Calculated properties

RbPSe$_{6}$ [Pca2$_{1}$, orthorhombic] | optB88-vdW | formation energy per atom: -0.3 eV atom⁻¹
CaI$_{2}$ [P-3m1, trigonal] | vdW-DF3-opt2 | formation energy per atom: -1.7 eV atom⁻¹; vs expt.: formation enthalpy = -127.8 kcal/mol (CdI2 type, 298 K)
inverse perovskite LiBaF$_{3}$ | DFT (LDA) | formation energy per atom: -3.8 eV atom⁻¹
K$_{3}$Ta$_{2}$AsS$_{11}$ [Cc, monoclinic] | vdW-DF-cx | formation energy per atom: -0.9 eV atom⁻¹
chalcopyrite LiInTe$_{2}$ [I-42d, tetragonal] | optB88-vdW | formation energy per atom: -0.6 eV atom⁻¹
rock-salt PbTe | DFT (PBE) | formation energy per atom: -0.4 eV atom⁻¹; vs expt.: formation enthalpy = -70.7 kJ/mol (298 K)
YbPO4 [I41/amd] | revPBE | formation energy per atom: -2.5 eV atom⁻¹; vs expt.: formation enthalpy = -1937 kJ/mol (powder, 298 K, oxide-melt drop solution calorimetry)
YbCd$_{6}$ [I23, cubic] | r2SCAN, corrected for spin-orbit coupling | formation energy per atom: -0.2 eV atom⁻¹
SrCu$_{2}$O$_{2}$ [I4$_{1}$/amd, tetragonal] | r2SCANh | formation energy per atom: -1.5 eV atom⁻¹
Li$_{2}$EuGeS$_{4}$ [I-42m, tetragonal] | DFT (r2SCAN) | formation energy per atom: -1.4 eV atom⁻¹
NaCl-type InTe | HSE06, corrected for spin-orbit coupling | formation energy per atom: -0.3 eV atom⁻¹; vs expt.: InTe (I4/mcm): formation enthalpy = -17.2 kcal/mol, or -0.373 eV/atom (298 K)
CeRu2Si2 [I4/mmm] | PBE+D3 | formation energy per atom: -0.9 eV atom⁻¹
Bi2ZnB2O7 [Pba2] | r2SCAN, corrected for spin-orbit coupling | formation energy per atom: -1.9 eV atom⁻¹
Cs$_{2}$In$_{2}$(Te$_{4}$O$_{10}$)(TeO$_{3}$)$_{2}$ [P-1, triclinic] | MS2 | formation energy per atom: -1.3 eV atom⁻¹
rock-salt KF | MS2 | formation energy per atom: -2.7 eV atom⁻¹; vs expt.: formation enthalpy = -569.5 kJ/mol (298 K)
Ti$_{2}$Ag [I4/mmm, tetragonal] | BEEF-vdW | formation energy per atom: 0.0 eV atom⁻¹; vs expt.: formation enthalpy = -6.901 kJ/mol, or -0.02384 eV/atom (powder, direct synthesis calorimetry)